Relaxed structures from a DFT study of interstitial P in La2O3 (Ia-3)

They can include metastable forms and reference structures, such as a clean host or a free molecule. Learned potentials proposed many of the starting structures, and made any amorphous part.

A periodic cell (La64O96P, charge +2, atomic moments summing to 0.6 μB), relaxed in r2SCAN:
161
Lattice="-11.3787 -11.3787 0 -11.3787 0 -11.3787 0 -11.3787 -11.3787" pbc="T T T"
O -12.901 -12.858 -21.564
O -15.904 -15.476 -21.301
O -18.527 -18.212 -21.184
La -14.567 -17.068 -19.902
La -13.911 -11.401 -19.899
P -10.638 -11.504 -19.775
La -17.095 -14.219 -19.597
O -9.818 -10.279 -19.16
O -15.65 -12.536 -18.656
O -18.554 -15.916 -18.649
O -18.139 -21.128 -18.507
O -15.896 -18.642 -18.54
O -12.734 -13.144 -18.438
O -21.209 -18.611 -18.261
O -15.539 -15.633 -18.23
O -12.902 -9.933 -18.243
La -14.227 -19.586 -17.066
La -17.095 -17.084 -17.084
La -19.916 -14.545 -17.07
La -8.495 -8.838 -17.056
La -11.367 -5.687 -17.05
La -11.385 -17.096 -17.041
La -14.333 -13.976 -17.017
La -11.529 -11.492 -16.924
O -15.476 -21.294 -15.881
O -18.718 -18.564 -15.926
O -12.981 -15.641 -15.879
O -9.845 -12.856 -15.923
O -15.478 -9.914 -15.932
O -10.232 -9.827 -15.719
O -12.563 -18.661 -15.6
O -18.227 -15.502 -15.606
O -15.966 -12.934 -15.583
O -12.54 -7.274 -15.613
O -15.644 -18.236 -15.485
O -21.292 -15.91 -15.477
O -9.912 -15.917 -15.48
O -7.164 -10.207 -15.497
O -12.865 -12.577 -15.438
La -17.078 -19.913 -14.534
La -11.383 -14.285 -14.526
La -19.592 -17.063 -14.226
La -13.932 -17.081 -14.214
La -14.564 -11.363 -14.236
La -8.863 -11.399 -14.237
La -3.177 -11.383 -14.217
La -13.886 -5.688 -14.226
La -11.38 -19.873 -13.91
La -17.078 -14.221 -13.908
La -5.687 -14.229 -13.893
La -11.367 -8.533 -13.921
O -12.863 -21.571 -12.999
O -9.908 -18.222 -12.968
O -15.637 -15.902 -12.96
O -18.534 -12.542 -12.959
O -7.149 -12.536 -12.988
O -12.824 -10.206 -12.999
O -9.911 -6.844 -12.976
O -10.218 -12.975 -12.859
O -15.869 -9.777 -12.866
O -12.561 -15.488 -12.836
O -21.6 -12.951 -12.766
O -4.562 -9.802 -12.848
O -6.857 -7.255 -12.843
O -12.538 -4.096 -12.837
O -15.461 -12.842 -12.569
O -9.785 -9.918 -12.59
O -12.921 -7.144 -12.553
O -12.971 -18.518 -12.543
O -18.711 -15.573 -12.517
O -7.261 -15.6 -12.545
O -4.087 -12.839 -12.519
La -11.503 -22.693 -11.506
La -16.985 -11.358 -11.467
La -8.533 -19.579 -11.385
La -11.377 -17.048 -11.398
La -14.224 -14.554 -11.377
La -19.872 -13.903 -11.41
La -8.536 -13.894 -11.385
La -11.376 -11.391 -11.399
La -5.701 -11.383 -11.37
La -14.173 -8.848 -11.399
La -2.91 -8.82 -11.401
La -8.541 -8.21 -11.382
La -11.359 -5.678 -11.408
La -5.707 -5.683 -11.367
La -14.233 -3.173 -11.386
O -18.524 -9.878 -10.29
O -9.788 -15.601 -10.217
O -12.962 -12.846 -10.228
O -7.286 -9.911 -10.225
O -15.456 -7.139 -10.238
O -4.138 -7.141 -10.22
O -9.834 -4.104 -10.165
O -18.146 -12.996 -9.951
O -1.233 -9.705 -9.993
O -10.238 -18.627 -9.933
O -15.902 -15.496 -9.908
O -6.866 -12.963 -9.924
O -12.518 -9.792 -9.935
O -10.22 -7.237 -9.929
O -12.842 -15.92 -9.797
O -9.925 -12.538 -9.811
O -15.583 -10.219 -9.812
O -4.235 -10.225 -9.782
O -7.171 -6.84 -9.8
O -12.851 -4.567 -9.786
O -9.835 -0.734 -9.635
La -11.378 -14.226 -8.866
La -16.992 -8.459 -8.914
La -5.711 -8.538 -8.856
La -11.525 -2.999 -8.753
La -19.04 -11.359 -8.553
La -8.865 -17.064 -8.543
La -13.881 -11.378 -8.541
La -8.226 -11.375 -8.541
La -8.868 -5.689 -8.529
La -3.188 -5.687 -8.54
La -0.119 -8.391 -8.295
La -11.38 -8.528 -8.21
La -5.624 -2.908 -8.168
O -15.596 -12.531 -7.267
O -9.928 -10.215 -7.272
O -12.844 -6.839 -7.267
O -1.483 -6.818 -7.274
O -7.155 -4.534 -7.271
O -6.87 -9.789 -7.155
O -10.219 -15.505 -7.148
O -12.524 -12.961 -7.145
O -4.529 -7.281 -7.15
O -10.244 -4.134 -7.134
O -7.303 -12.843 -6.859
O -12.966 -9.908 -6.852
O -9.794 -7.153 -6.858
O -4.089 -4.232 -6.838
O -7.184 -1.479 -6.804
La -14.183 -13.903 -5.684
La -11.376 -11.366 -5.683
La -5.717 -11.374 -5.701
La -8.542 -8.858 -5.694
La -2.856 -8.206 -5.682
La -5.693 -5.7 -5.681
La -8.538 -3.175 -5.69
La -5.622 -0.02 -5.609
O -9.788 -12.835 -4.497
O -7.268 -7.148 -4.532
O -1.557 -4.225 -4.52
O -10.22 -9.784 -4.218
O -6.849 -4.093 -4.232
O -4.494 -1.596 -4.211
O -12.829 -12.542 -4.084
O -7.159 -10.205 -4.088
O -4.216 -6.847 -4.112
La -11.366 -14.218 -3.164
La -5.69 -8.519 -3.183
La -8.862 -11.356 -2.844
La -8.197 -5.686 -2.847
O -4.213 -4.525 -1.586
O -6.85 -7.276 -1.465
O -9.834 -9.909 -1.149
La -5.689 -5.673 -0.019

A periodic cell (La64O96P, charge +4, atomic moments summing to 0.3 μB), relaxed in r2SCAN:
161
Lattice="-11.3787 -11.3787 0 -11.3787 0 -11.3787 0 -11.3787 -11.3787" pbc="T T T"
O -12.926 -12.894 -21.588
O -15.904 -15.504 -21.29
O -18.539 -18.243 -21.192
O -11.674 -10.403 -20.856
P -10.777 -11.311 -19.995
La -14.524 -17.062 -19.894
La -13.986 -11.469 -19.871
La -17.068 -14.25 -19.597
La -11.417 -8.243 -19.526
O -11.577 -12.252 -19.093
O -9.917 -10.414 -19.076
O -18.527 -15.92 -18.673
O -15.527 -12.573 -18.613
O -18.145 -21.141 -18.516
O -15.868 -18.657 -18.544
O -12.954 -9.883 -18.284
O -21.179 -18.625 -18.247
O -15.558 -15.64 -18.186
La -14.184 -19.589 -17.075
La -17.074 -17.109 -17.089
La -19.869 -14.544 -17.071
La -22.722 -17.031 -17.004
La -8.41 -8.835 -17.029
La -14.381 -14.089 -16.932
La -11.468 -11.28 -16.802
O -15.438 -21.298 -15.868
O -18.676 -18.57 -15.912
O -12.975 -15.625 -15.863
O -9.846 -12.774 -15.935
O -15.456 -9.907 -15.923
O -10.163 -9.755 -15.683
O -12.519 -18.656 -15.597
O -18.193 -15.513 -15.607
O -15.942 -12.947 -15.587
O -12.872 -12.579 -15.572
O -12.513 -7.288 -15.613
O -15.604 -18.234 -15.485
O -21.249 -15.918 -15.473
O -9.904 -15.876 -15.49
O -7.117 -10.202 -15.496
La -17.04 -19.899 -14.545
La -11.358 -14.246 -14.546
La -19.547 -17.071 -14.216
La -13.892 -17.083 -14.213
La -14.542 -11.36 -14.234
La -8.799 -11.393 -14.204
La -3.16 -11.404 -14.233
La -13.875 -5.695 -14.224
La -11.344 -19.892 -13.913
La -17.025 -14.243 -13.906
La -5.668 -14.246 -13.902
La -11.331 -8.517 -13.893
O -9.896 -18.262 -12.964
O -18.485 -12.566 -12.96
O -7.099 -12.523 -12.961
O -12.779 -10.232 -13.029
O -9.854 -6.865 -12.98
O -12.869 -21.565 -12.887
O -15.587 -15.918 -12.948
O -10.167 -12.973 -12.866
O -15.842 -9.785 -12.865
O -12.513 -4.095 -12.858
O -12.516 -15.48 -12.846
O -21.509 -13.052 -12.81
O -4.522 -9.751 -12.826
O -6.8 -7.254 -12.836
O -7.25 -15.606 -12.552
O -15.427 -12.842 -12.574
O -9.731 -9.928 -12.569
O -12.896 -7.158 -12.566
O -12.948 -18.543 -12.523
O -18.644 -15.592 -12.515
O -4.065 -12.842 -12.532
La -16.958 -11.36 -11.456
La -2.956 -8.775 -11.497
La -8.537 -19.619 -11.378
La -17.039 -17.058 -11.362
La -11.347 -17.026 -11.407
La -14.184 -14.543 -11.379
La -19.777 -13.944 -11.416
La -8.503 -13.9 -11.376
La -11.339 -11.391 -11.389
La -5.665 -11.417 -11.375
La -14.154 -8.853 -11.392
La -8.475 -8.226 -11.377
La -11.321 -5.717 -11.443
La -14.233 -3.223 -11.395
O -18.529 -9.902 -10.278
O -9.749 -15.611 -10.214
O -12.917 -12.847 -10.217
O -7.179 -9.923 -10.214
O -15.444 -7.15 -10.241
O -4.079 -7.149 -10.238
O -9.79 -4.145 -10.2
O -10.287 -18.652 -9.915
O -15.873 -15.481 -9.905
O -18.144 -12.985 -9.935
O -6.8 -12.956 -9.921
O -12.489 -9.794 -9.944
O -10.154 -7.258 -9.939
O -12.828 -4.651 -9.881
O -12.805 -15.914 -9.8
O -9.876 -12.543 -9.805
O -15.557 -10.222 -9.814
O -4.008 -10.197 -9.803
O -7.1 -6.863 -9.773
O -9.915 -0.801 -9.553
La -11.342 -14.22 -8.851
La -16.969 -8.474 -8.915
La -11.447 -3.117 -8.874
La -5.653 -8.523 -8.842
La -8.821 -17.041 -8.555
La -19.082 -11.369 -8.545
La -13.848 -11.374 -8.54
La -8.179 -11.374 -8.533
La -8.806 -5.712 -8.524
La -3.165 -5.647 -8.535
La -11.344 -8.527 -8.222
La -5.606 -2.892 -8.162
O -15.561 -12.529 -7.26
O -9.881 -10.209 -7.272
O -12.813 -6.854 -7.272
O -7.129 -4.518 -7.26
O -6.808 -9.785 -7.156
O -4.514 -7.246 -7.159
O -1.466 -6.742 -7.237
O -10.191 -4.117 -7.173
O -10.178 -15.515 -7.138
O -12.493 -12.967 -7.132
O -7.234 -12.842 -6.863
O -12.923 -9.912 -6.854
O -9.764 -7.14 -6.861
O -4.066 -4.21 -6.83
O -7.163 -1.464 -6.806
La -14.162 -13.892 -5.685
La -11.338 -11.363 -5.691
La -5.683 -11.358 -5.68
La -8.514 -8.844 -5.698
La -2.865 -8.178 -5.676
La -11.373 -5.688 -5.698
La -5.683 -5.678 -5.67
La -8.525 -3.15 -5.699
La -16.961 -11.393 -5.629
O -9.745 -12.841 -4.515
O -7.251 -7.139 -4.523
O -1.534 -4.225 -4.523
O -10.175 -9.793 -4.212
O -6.853 -4.079 -4.232
O -4.468 -1.587 -4.209
O -7.12 -10.21 -4.101
O -4.209 -6.842 -4.101
O -12.784 -12.519 -4.035
La -11.335 -14.255 -3.195
La -5.677 -8.511 -3.167
La -8.791 -11.379 -2.88
La -8.198 -5.687 -2.85
O -4.213 -4.546 -1.595
O -6.868 -7.302 -1.454
O -9.847 -10.005 -1.154
La -11.464 -11.557 -0.336
La -5.687 -5.702 -0.019

A periodic cell (La32O48P, charge -1), relaxed in r2SCAN with forces of up to 0.11 eV/Å left:
81
Lattice="0 0 -11.3787 0 11.3787 0 11.3787 0 0" pbc="T T T"
La 0.029 5.685 -11.361
La 5.715 5.74 -11.352
La 8.591 8.211 -11.345
O 4.224 1.521 -10.343
O 7.366 4.29 -10.251
O 1.655 7.152 -10.21
O 9.866 9.904 -10.224
O 10.261 1.563 -9.951
O 1.506 10.28 -9.952
O 1.199 4.086 -9.93
O 6.862 7.344 -9.877
O 4.546 9.85 -9.874
O 7.228 1.158 -9.82
O 4.265 4.544 -9.802
O 9.985 6.867 -9.764
La 5.775 2.878 -8.912
La 3.083 0.174 -8.752
La 0.167 8.582 -8.799
La 8.91 11.362 -8.55
La 2.52 5.63 -8.534
La 8.254 5.734 -8.519
La 11.369 2.845 -8.23
La 5.691 8.553 -8.187
O 1.485 1.314 -7.416
O 9.903 4.51 -7.267
O 4.2 6.872 -7.264
O 7.133 10.234 -7.282
O 4.688 1.813 -7.168
O 6.917 4.151 -7.184
O 1.034 7.054 -7.173
O 10.211 9.745 -7.184
O 2.085 9.841 -7.064
O 9.832 1.417 -6.876
O 7.252 7.179 -6.854
O 1.608 4.204 -6.812
P 3.506 10.389 -6.327
La 0.224 11.216 -5.821
La 2.917 2.473 -5.716
La 8.563 3.142 -5.723
La 11.328 5.586 -5.671
La 5.711 5.665 -5.695
La 8.554 8.875 -5.691
La 5.811 0.165 -5.65
La 2.672 7.895 -5.6
O 7.342 1.491 -4.503
O 4.121 4.238 -4.517
O 9.741 7.108 -4.512
O 1.221 1.482 -4.281
O 1.472 9.722 -4.349
O 10.2 4.018 -4.216
O 4.555 7.186 -4.184
O 6.903 9.85 -4.232
O 9.941 10.21 -4.159
O 7.185 4.542 -4.134
O 4.354 1.28 -3.977
O 1.385 6.705 -4.01
La 5.743 2.888 -3.116
La 11.325 8.513 -3.129
La 2.605 11.288 -2.955
La 8.286 11.371 -2.862
La 3.219 5.65 -2.799
La 8.868 5.655 -2.822
La 0.079 2.794 -2.557
La 5.736 8.528 -2.57
O 9.971 1.174 -1.628
O 1.504 4.493 -1.572
O 7.175 6.843 -1.574
O 4.302 10.186 -1.594
O 6.93 1.587 -1.453
O 1.198 9.74 -1.46
O 4.584 4.144 -1.429
O 10.204 7.226 -1.41
O 1.662 1.427 -1.214
O 9.874 4.205 -1.17
O 4.156 7.162 -1.161
O 7.356 9.909 -1.179
La 0.038 11.352 -0.076
La 8.609 2.523 -0.007
La 2.878 3.172 -0.04
La 2.895 8.873 -0.019
La 5.772 11.372 -0.023

A periodic cell (La32O48P, charge -1), relaxed in r2SCAN with forces of up to 0.28 eV/Å left:
81
Lattice="0 0 -11.3787 0 11.3787 0 11.3787 0 0" pbc="T T T"
La 11.328 0.098 -11.267
La 3.047 8.811 -11.176
O 4.153 1.491 -10.212
O 7.317 4.252 -10.209
O 9.743 9.983 -10.068
O 1.834 7.084 -10.045
O 10.187 1.627 -9.873
O 1.218 4.077 -9.94
O 10.002 6.852 -9.869
O 6.909 7.303 -9.932
O 4.665 9.842 -9.859
O 7.164 1.19 -9.786
O 4.285 4.513 -9.804
O 1.569 10.286 -9.581
La 0.075 8.553 -8.907
La 5.73 2.864 -8.849
La 8.27 5.728 -8.588
La 3.257 0.041 -8.483
La 8.842 0.014 -8.493
La 2.579 5.622 -8.487
La 0.04 2.857 -8.224
La 5.742 8.511 -8.198
O 1.525 1.2 -7.263
O 9.935 4.499 -7.321
O 4.267 6.839 -7.252
O 6.889 4.13 -7.168
O 10.253 9.774 -7.161
O 7.142 10.22 -7.249
O 4.599 1.629 -7.074
O 1.165 7.247 -7.126
O 7.285 7.138 -6.887
O 9.848 1.464 -6.84
O 1.591 4.173 -6.816
O 4.132 9.909 -6.796
La 8.515 8.868 -5.754
La 2.862 2.515 -5.65
La 8.542 3.135 -5.711
La 0.01 5.617 -5.738
La 5.723 5.672 -5.687
La 2.858 8.17 -5.697
La 0.042 11.37 -5.746
La 5.725 11.355 -5.63
O 9.707 7.05 -4.654
O 7.319 1.422 -4.503
O 4.117 4.224 -4.517
O 1.573 9.865 -4.481
O 10.222 4.018 -4.253
O 9.87 10.262 -4.299
O 1.207 1.529 -4.206
O 1.482 6.741 -4.186
O 4.552 7.279 -4.22
O 6.882 9.777 -4.205
O 7.123 4.45 -4.138
O 4.212 1.098 -4.03
La 11.222 8.413 -3.465
La 5.707 2.813 -3.161
La 8.835 5.583 -2.858
La 3.207 5.724 -2.835
La 2.535 11.343 -2.835
La 8.349 11.324 -2.798
La 0.044 2.853 -2.512
La 5.716 8.539 -2.498
O 9.947 1.262 -1.552
O 1.539 4.513 -1.605
O 7.159 6.858 -1.626
O 10.092 7.017 -1.649
O 6.899 1.596 -1.463
O 4.587 4.111 -1.468
O 10.564 9.691 -1.465
O 4.207 10.21 -1.518
O 1.618 1.391 -1.159
O 7.276 9.928 -1.165
O 9.877 4.197 -1.149
O 4.183 7.157 -1.113
P 0.582 8.922 -0.862
La 0.12 5.833 -0.107
La 8.732 8.28 -0.133
La 5.739 0.038 -0.004
La 8.563 2.566 -0.002
La 2.893 3.176 -0.005
La 5.762 5.719 0.001

A periodic cell (La32O48P, charge +3), relaxed in r2SCAN with forces of up to 0.23 eV/Å left:
81
Lattice="0 0 -11.3787 0 11.3787 0 11.3787 0 0" pbc="T T T"
La 8.551 2.131 -11.362
La 2.861 8.886 -11.363
La 5.634 11.356 -11.375
P 8.674 5.238 -11.253
O 7.769 4.279 -10.335
O 4.109 1.474 -10.187
O 9.661 5.964 -10.216
O 1.559 7.181 -10.164
O 9.806 9.72 -10.19
O 1.234 4.153 -10.001
O 10.258 1.433 -9.901
O 6.907 7.249 -9.895
O 4.512 9.797 -9.905
O 7.148 1.142 -9.761
O 4.344 4.546 -9.83
O 1.441 10.182 -9.721
La 5.662 2.812 -8.835
La 0.068 8.587 -8.8
La 3.147 0.02 -8.509
La 2.547 5.67 -8.51
La 8.885 11.311 -8.486
La 11.357 2.879 -8.257
La 8.166 5.74 -8.216
La 5.663 8.557 -8.196
O 1.431 1.208 -7.299
O 4.211 6.863 -7.284
O 7.153 10.212 -7.275
O 4.522 1.647 -7.19
O 6.869 4.136 -7.197
O 9.911 4.58 -7.188
O 1.125 7.236 -7.151
O 10.249 9.783 -7.147
O 9.787 1.485 -6.872
O 1.571 4.219 -6.881
O 4.088 9.947 -6.857
O 7.211 7.196 -6.73
La 5.68 0.033 -5.722
La 11.376 0.027 -5.703
La 2.82 2.523 -5.702
La 5.605 5.698 -5.658
La 2.805 8.237 -5.717
La 8.52 8.902 -5.66
La 8.545 3.151 -5.638
La 0.035 5.655 -5.622
O 9.769 7.151 -4.551
O 7.26 1.481 -4.541
O 4.072 4.218 -4.535
O 1.564 9.938 -4.541
O 4.451 7.281 -4.266
O 6.83 9.857 -4.261
O 1.126 1.62 -4.212
O 4.211 1.159 -4.126
O 10.154 4.116 -4.085
O 7.118 4.533 -4.13
O 1.447 6.865 -4.082
O 9.908 10.233 -4.116
La 5.68 2.833 -3.176
La 11.376 8.555 -3.191
La 3.176 5.688 -2.897
La 8.741 5.809 -2.939
La 2.513 11.374 -2.868
La 8.177 11.375 -2.907
La 5.573 8.644 -2.639
La 0.021 2.757 -2.539
O 6.984 7.065 -1.857
O 1.473 4.446 -1.679
O 9.933 1.101 -1.582
O 6.821 1.546 -1.467
O 4.565 4.15 -1.465
O 10.197 7.247 -1.478
O 4.165 10.267 -1.535
O 1.167 9.747 -1.449
O 1.585 1.423 -1.152
O 7.253 9.966 -1.175
O 4.021 7.144 -1.142
O 9.638 4.283 -0.734
La 0.361 5.793 -0.18
La 5.62 5.816 -0.096
La 8.42 8.249 -0.137
La 2.905 3.134 -0.02
La 0.045 11.299 -0.002

A periodic cell (La32O48P, atomic moments summing to 0.7 μB), relaxed in r2SCAN with forces of up to 0.14 eV/Å left:
81
Lattice="0 0 -11.3787 0 11.3787 0 11.3787 0 0" pbc="T T T"
La 11.35 0.1 -11.352
La 2.835 3.168 -11.371
La 5.663 5.711 -11.375
La 8.537 8.215 -11.372
O 4.17 1.479 -10.272
O 7.242 4.258 -10.222
O 1.572 7.148 -10.212
O 9.79 9.945 -10.213
O 10.014 1.761 -9.976
O 1.139 4.12 -9.926
O 6.859 7.272 -9.915
O 4.591 9.752 -9.947
O 1.488 10.14 -9.862
O 7.102 1.145 -9.799
O 4.21 4.537 -9.794
O 9.909 6.85 -9.782
La 5.709 2.877 -8.881
La 11.341 8.528 -8.793
La 3.522 11.348 -8.567
La 8.832 0.001 -8.53
P 0.842 0.067 -8.463
La 2.495 5.687 -8.531
La 8.197 5.693 -8.536
La 11.297 2.904 -8.28
La 5.719 8.488 -8.187
O 9.895 4.546 -7.274
O 4.209 6.836 -7.273
O 7.102 10.227 -7.27
O 1.422 1.215 -7.24
O 6.85 4.097 -7.153
O 4.552 1.604 -7.142
O 1.15 7.261 -7.137
O 10.018 9.627 -7.078
O 1.556 4.219 -6.853
O 9.765 1.448 -6.842
O 7.238 7.111 -6.843
O 4.168 9.886 -6.816
La 2.818 2.519 -5.671
La 8.524 3.171 -5.681
La 5.654 5.659 -5.696
La 11.367 5.686 -5.677
La 2.833 8.214 -5.695
La 11.298 11.28 -5.663
La 8.467 8.799 -5.646
La 5.711 11.377 -5.644
O 7.277 1.467 -4.519
O 4.059 4.209 -4.532
O 9.783 7.125 -4.499
O 1.553 9.902 -4.524
O 1.128 1.565 -4.237
O 10.2 4.104 -4.23
O 4.524 7.263 -4.235
O 6.813 9.815 -4.191
O 4.199 1.173 -4.102
O 7.121 4.527 -4.102
O 1.456 6.847 -4.098
O 9.899 10.185 -4.074
La 5.665 2.845 -3.173
La 11.366 8.517 -3.147
La 8.213 0.001 -2.842
La 3.158 5.689 -2.843
La 8.837 5.688 -2.839
La 2.479 11.376 -2.845
La 11.365 2.859 -2.529
La 5.668 8.525 -2.52
O 9.913 1.182 -1.604
O 1.458 4.534 -1.585
O 7.132 6.854 -1.576
O 4.207 10.204 -1.604
O 6.816 1.562 -1.506
O 4.523 4.109 -1.458
O 10.2 7.278 -1.451
O 1.127 9.82 -1.458
O 1.571 1.482 -1.169
O 9.787 4.253 -1.181
O 4.073 7.152 -1.167
O 7.288 9.909 -1.177
La 5.722 11.375 -0.06
La 8.473 2.571 -0.048
La 11.371 5.705 -0.004
La 2.816 8.853 -0.027

A periodic cell (La32O48P, charge +5), relaxed in HSE06:
81
Lattice="0 0 -11.3787 0 11.3787 0 11.3787 0 0" pbc="T T T"
La 2.806 3.136 -11.376
O 7.213 4.232 -10.265
O 4.213 1.467 -10.243
O 1.538 7.243 -10.193
O 9.752 9.864 -10.172
O 1.061 4.13 -9.924
O 6.804 7.251 -9.901
O 4.558 9.793 -9.93
O 7.298 1.224 -9.849
O 4.157 4.515 -9.793
O 9.865 6.746 -9.831
O 1.349 10.503 -9.462
O 11.018 0.937 -9.42
La 5.697 2.918 -8.892
La 11.302 8.243 -8.922
P 0.48 0.001 -8.535
La 3.564 -0.001 -8.536
La 8.702 0.002 -8.534
La 2.522 5.693 -8.536
La 8.121 5.686 -8.537
La 5.692 8.46 -8.179
La 11.299 3.138 -8.149
O 1.349 0.878 -7.609
O 11.018 10.443 -7.65
O 4.158 6.861 -7.274
O 6.801 4.13 -7.168
O 9.866 4.635 -7.236
O 7.299 10.152 -7.222
O 4.553 1.588 -7.141
O 1.058 7.247 -7.145
O 9.753 1.515 -6.896
O 1.541 4.135 -6.881
O 7.217 7.147 -6.81
O 4.213 9.913 -6.825
La 8.462 3.202 -5.678
La 5.625 5.687 -5.68
La 2.804 8.242 -5.697
La 5.712 0.018 -5.621
La 2.926 2.568 -5.635
La 11.355 5.689 -5.6
La 8.351 8.747 -5.528
La 11.255 0.152 -5.392
O 7.262 1.457 -4.498
O 4.039 4.21 -4.537
O 9.771 7.157 -4.52
O 1.493 10.001 -4.516
O 1.185 1.648 -4.267
O 10.172 4.087 -4.213
O 4.463 7.28 -4.239
O 6.818 9.757 -4.206
O 9.85 10.208 -4.155
O 4.221 1.173 -4.116
O 7.091 4.54 -4.103
O 1.437 6.884 -4.099
La 5.647 2.887 -3.164
La 11.359 8.492 -3.184
La 2.555 0.003 -2.844
La 3.129 5.688 -2.846
La 8.806 5.692 -2.847
La 8.14 11.377 -2.843
La 11.363 2.889 -2.505
La 5.653 8.49 -2.526
O 1.437 4.498 -1.59
O 7.091 6.835 -1.585
O 4.221 10.203 -1.577
O 9.851 1.172 -1.538
O 6.821 1.626 -1.485
O 4.465 4.103 -1.452
O 10.174 7.288 -1.478
O 1.187 9.73 -1.424
O 1.491 1.377 -1.17
O 9.768 4.221 -1.174
O 4.036 7.171 -1.157
O 7.259 9.923 -1.19
La 11.253 11.225 -0.298
La 8.354 2.631 -0.157
La 11.351 5.687 -0.088
La 2.927 8.813 -0.051
La 5.709 11.365 -0.074
La 5.62 5.697 -0.007
La 8.465 8.178 -0.017

A periodic cell (La32O48P, charge +4, net moment 1 μB), relaxed in HSE06:
81
Lattice="0 0 -11.3787 0 11.3787 0 11.3787 0 0" pbc="T T T"
La 2.81 3.131 -11.368
La 5.63 5.689 -11.375
O 4.249 1.472 -10.254
O 7.239 4.234 -10.258
O 1.539 7.232 -10.184
O 9.781 9.861 -10.212
O 1.07 4.125 -9.922
O 9.872 6.723 -9.873
O 6.797 7.256 -9.893
O 4.556 9.788 -9.933
O 7.342 1.194 -9.826
O 4.177 4.506 -9.79
O 11.019 0.982 -9.469
O 1.397 10.587 -9.543
La 5.73 2.921 -8.888
La 11.245 8.262 -8.86
P 0.53 0.071 -8.607
La 3.592 0.017 -8.536
La 2.516 5.7 -8.536
La 8.144 5.745 -8.505
La 8.723 11.298 -8.49
La 5.68 8.466 -8.166
La 11.291 3.146 -8.149
O 1.391 0.964 -7.688
O 11.111 10.504 -7.708
O 4.161 6.853 -7.272
O 6.814 4.133 -7.163
O 9.845 4.624 -7.233
O 1.138 7.235 -7.156
O 7.191 10.195 -7.212
O 4.548 1.618 -7.135
O 9.745 1.495 -6.886
O 1.518 4.148 -6.871
O 7.14 7.136 -6.769
O 4.174 9.913 -6.82
La 8.464 3.195 -5.672
La 5.6 5.664 -5.68
La 2.804 8.229 -5.693
La 5.706 0.007 -5.614
La 2.902 2.567 -5.64
La 11.312 5.745 -5.636
La 8.342 8.677 -5.544
La 11.243 0.095 -5.422
O 7.247 1.467 -4.495
O 4.014 4.199 -4.517
O 9.734 7.141 -4.463
O 1.495 9.98 -4.517
O 1.16 1.616 -4.292
O 10.17 4.099 -4.219
O 4.458 7.265 -4.222
O 6.786 9.806 -4.184
O 4.199 1.187 -4.104
O 7.079 4.529 -4.096
O 1.418 6.874 -4.099
O 9.853 10.203 -4.123
La 5.641 2.88 -3.155
La 11.346 8.483 -3.178
La 2.553 11.369 -2.853
La 8.136 11.373 -2.86
La 3.119 5.689 -2.836
La 8.796 5.668 -2.827
La 11.363 2.886 -2.525
La 5.653 8.494 -2.527
O 9.855 1.179 -1.554
O 1.446 4.481 -1.59
O 7.088 6.832 -1.574
O 4.225 10.205 -1.57
O 6.824 1.628 -1.467
O 10.172 7.279 -1.473
O 4.461 4.103 -1.444
O 1.19 9.717 -1.436
O 1.504 1.376 -1.192
O 9.785 4.204 -1.165
O 7.271 9.915 -1.188
O 4.035 7.169 -1.144
La 11.246 11.216 -0.323
La 8.378 2.611 -0.135
La 11.369 5.699 -0.08
La 5.729 11.35 -0.065
La 8.473 8.166 -0.009
La 2.913 8.809 -0.039

A periodic cell (La32O48P, charge +3), relaxed in HSE06:
81
Lattice="0 0 -11.3787 0 11.3787 0 11.3787 0 0" pbc="T T T"
La 5.757 -0.001 -11.353
La 5.676 5.684 -11.375
La 8.433 8.099 -11.359
La 2.907 3.266 -11.245
P 1.028 1.03 -10.355
O 10.827 1.256 -10.155
O 4.268 1.507 -10.223
O 7.294 4.23 -10.241
O 1.563 7.351 -10.176
O 9.709 9.815 -10.187
O 1.23 10.829 -10.13
O 1.161 4.269 -9.877
O 6.799 7.242 -9.892
O 4.457 9.852 -9.903
O 7.35 1.208 -9.82
O 4.223 4.539 -9.771
O 9.937 6.854 -9.744
La 5.773 2.87 -8.866
La 11.303 8.487 -8.823
La 3.266 0.141 -8.477
La 8.208 5.691 -8.503
La 2.519 5.773 -8.514
La 8.891 11.322 -8.475
La 5.679 8.55 -8.202
La 0.139 2.908 -8.118
O 9.948 4.521 -7.267
O 4.233 6.888 -7.255
O 7.192 10.241 -7.296
O 4.539 1.613 -7.161
O 6.886 4.13 -7.151
O 1.144 7.295 -7.155
O 1.506 1.162 -7.117
O 10.242 9.804 -7.104
O 9.851 1.481 -6.927
O 4.116 9.948 -6.864
O 1.613 4.223 -6.845
O 7.276 7.178 -6.846
La 5.683 0.011 -5.707
La 8.548 3.182 -5.707
La 0.011 5.677 -5.7
La 5.702 5.702 -5.681
La 2.881 8.207 -5.692
La 8.521 8.848 -5.684
La 11.377 0.032 -5.628
La 2.869 2.518 -5.612
O 7.243 1.492 -4.585
O 9.791 7.126 -4.553
O 4.129 4.232 -4.498
O 1.638 9.937 -4.53
O 6.832 9.791 -4.259
O 10.239 4.087 -4.192
O 4.539 7.277 -4.206
O 4.229 1.144 -4.089
O 7.18 4.539 -4.108
O 1.492 6.8 -4.141
O 1.208 1.563 -4.034
O 9.941 10.229 -3.994
La 0.024 8.432 -3.286
La 5.691 2.881 -3.177
La 8.097 0.024 -2.952
La 8.848 5.703 -2.862
La 2.56 11.303 -2.898
La 3.183 5.679 -2.836
La 11.323 2.909 -2.494
La 5.701 8.522 -2.537
O 9.814 1.197 -1.676
O 7.125 6.833 -1.592
O 1.196 9.708 -1.569
O 4.28 10.243 -1.58
O 1.481 4.459 -1.533
O 6.854 1.64 -1.447
O 4.52 4.117 -1.437
O 10.228 7.391 -1.442
O 7.39 9.942 -1.156
O 9.802 4.279 -1.143
O 4.087 7.192 -1.144
O 1.254 1.231 -0.557
La 10.762 10.762 -0.622
La 8.486 2.56 -0.079
La 2.909 8.891 -0.062
La 0.029 5.756 -0.007
